Compound; Case; Functional; Mean atomic volume [Å³ per atom]; experiment
olivine Mg₂SiO₄; -0.8% uniaxial strain along [100]; GGA-PBEsol; 10.3; unstrained Mg2SiO4 (Pnma): volume 10.37 Å³/atom (295 K, diffraction)